{"compound": "RbAgHgS2", "space_group": "Cmme, #67", "method": "HSE06", "theoretical Eg^dir [eV]": 2.56}
{"compound": "Ra2BiNbO6", "space_group": "R-3, #148", "method": "r²SCAN, averaged at 300 K", "avg. mh* [m₀]": 0.39}
{"compound": "As2O2S", "space_group": "Pmn21", "method": "HSE06", "theoretical Eg [eV]": 3.6}
{"compound": "Tl4SeCl2", "space_group": "Cc", "method": "r²SCAN+rVV10", "ΔHf [eV atom⁻¹]": -0.8}
{"compound": "Sr2Cu2CoO2Se2", "space_group": "I4/mmm, #139", "method": "r2SCAN", "V/N [Å^3/atom]": 17, "experimental value": "volume = 16.72 Å³/atom (298 K, diffraction)"}
{"compound": "NaLiAu4", "space_group": "F-43m, #216", "method": "r2SCAN", "net magnetization [μB/atom]": 0.0}
{"compound": "tetragonal LaVO4", "space_group": "I41/amd, #141", "system": "temperature: 300", "method": "Boltzmann equation in PET-MAD, on a structure that the potential relaxed and DFT didn't", "coherence fraction κC/κL at 300 K (MLIP, BTE) [%]": 5, "relative contribution of four-phonon processes to the scattering of heat-carrying modes at 300 K, from the Boltzmann transport equation with a machine-learned potential [%]": 12, "phonon mean free path at 50% cumulative lattice thermal conductivity at 300 K (BTE, machine-learning potential) [nm]": 24.6}
{"compound": "Li2HgSiSe4", "space_group": "I-42m, #121", "method": "HSE06", "ΔHf [eV atom⁻¹]": -0.8}
{"compound": "2H-LiNbS2", "space_group": "P63/mmc", "method": "rev-vdW-DF2", "V/N [Å^3/atom]": 16, "experimental value": "volume = 15.49 Å³/atom (diffraction)"}
{"compound": "LiNi2FeO4", "space_group": "I4/mmm, #139", "method": "HSE06", "theoretical Eg^dir [eV]": 3.58, "density [g/cm³]": 5.69}
{"compound": "Mg3GaN3", "space_group": "R3m, #160", "method": "r2SCAN", "clamped-ion dielectric permittivity ε(∞)": 5.14, "frequency of the softest optical mode at the Brillouin-zone center [1/cm]": 132, "top of the phonon spectrum at Γ with the LO–TO correction applied [1/cm]": 763, "average frequency of the IR-active modes [1/cm]": 353}
{"compound": "BaP2TeO8", "space_group": "C2/m, #12", "method": "HSE06", "theoretical Eg [eV]": 4.2}
{"compound": "Na3MgIn4", "space_group": "P4/mmm, #123", "method": "r2SCAN", "ΔHf [eV atom⁻¹]": -0.2}
{"compound": "SbSeI", "space_group": "Pnma, #62", "method": "a calculation of effective masses (r²SCAN on HSE06+D3's structure, without spin-orbit coupling)", "hole effective mass in the lightest direction [m₀]": 0.75, "mh* along the heaviest direction [m₀]": 1.23, "separation ΔE between the top valence band and the next lower band at the hole band edge [eV]": 0.09, "minimum energy separation to the next conduction band for states near the CBM [eV]": 0.00, "minimum splitting between the top two valence bands near the VBM [eV]": 0.00}
{"compound": "Dy2O2Te", "space_group": "C2/c", "method": "r2SCAN", "ΔHf [eV atom⁻¹]": -3.3}
{"compound": "Ca3NiPt2Cd3", "space_group": "P-62m, #189", "method": "r2SCAN", "density [g/cm³]": 7.85, "E_hull (compound itself excluded from the hull) [meV atom⁻¹]": 16, "crystal binding energy relative to isolated atoms [eV atom⁻¹]": 3.44, "density of states at the Fermi energy [per eV per atom]": 0.36}
{"compound": "Ba6Sb3Te2F11", "space_group": "P3m1, #156", "method": "HSE06+D3", "ΔHf [eV atom⁻¹]": -3.2}
{"compound": "NaCaNbS4", "space_group": "Pnma, #62", "method": "an independent-particle absorption spectrum (r²SCAN+rVV10, shifted to HSE06's gap)", "optical anisotropy Δn (589 nm)": 0.131, "index of refraction n for 589 nm light": 2.40, "theoretical absorption onset relative to the band gap [eV]": 0.10}
{"compound": "NiZrN", "space_group": "P4/nmm, #129", "method": "r2SCAN", "net magnetization [μB/atom]": 0.0}
{"compound": "K3GaO3", "space_group": "C2/m", "method": "r2SCAN", "remark": "without LO-TO splitting", "highest phonon wavenumber at q = 0 (without LO–TO splitting) [1/cm]": 649}
{"compound": "HfB", "space_group": "Cmcm", "method": "r²SCAN+rVV10", "theoretical Eg [eV]": 0.0, "experimental value": "HfB (cubic, Fm-3m): band gap = 0 eV (a metal, no gap)"}
{"compound": "MgGa2As2S4", "space_group": "P-3m1, #164", "method": "HSE06", "theoretical Eg^dir [eV]": 1.59}
{"compound": "SrBeO2", "space_group": "R-3c, #167", "method": "PBE0", "net magnetization [μB/atom]": 0.0}
{"compound": "Na2AuIn", "space_group": "F-43m, #216", "method": "a learned potential, which relaxed it where DFT didn't", "volume V from ML-potential-only geometry optimization [Å^3/atom]": 20.96, "formation energy after relaxation with a machine-learned potential only [eV atom⁻¹]": -0.189, "energy above hull after MLIP-only relaxation [meV atom⁻¹]": 47}
{"compound": "SrZnP2", "space_group": "I-4m2, #119", "method": "r²SCAN+rVV10", "net magnetization [μB/atom]": 0.0}
{"compound": "YGaO3", "space_group": "P63/mmc, #194", "method": "r2SCAN", "static εr": 19}
{"compound": "TiNiP8", "space_group": "P-31c, #163", "method": "r2SCAN", "ΔHf [eV atom⁻¹]": -0.4}
{"compound": "Ge2TeI2", "space_group": "R-3m, #166", "method": "r²SCAN+D4", "frequency of the softest optical mode at the Brillouin-zone center [1/cm]": -44, "top of the phonon spectrum at Γ with the LO–TO correction applied [1/cm]": 177}
{"compound": "CsPO2S", "space_group": "P-1, #2", "method": "r²SCAN+rVV10", "remark": "with a line 96% as strong at 260 cm⁻¹", "frequency of the most intense Raman mode in the 120–400 cm⁻¹ range [1/cm]": 188}
{"compound": "ThMgGe", "space_group": "Pnma, #62", "method": "r2SCAN", "ΔHf [eV atom⁻¹]": -0.6}
{"compound": "HfCu2Si2", "space_group": "I4/mmm, #139", "method": "PBEsol, quasi-harmonic to first order", "direction-averaged linear CTE at 300 K from PBEsol [×10⁻⁶ K⁻¹]": 11.0, "linear thermal expansivity α averaged from 300 K to 1000 K using the PBEsol functional [×10⁻⁶ K⁻¹]": 12.0, "mode-averaged Grüneisen parameter at 300 K calculated with the PBEsol functional": 1.95, "αV BT (300 K, PBEsol) [MPa/K]": 5.19}
{"compound": "Sb4Br3", "space_group": "P-1", "method": "r²SCAN+D4", "density [g/cm³]": 4.73}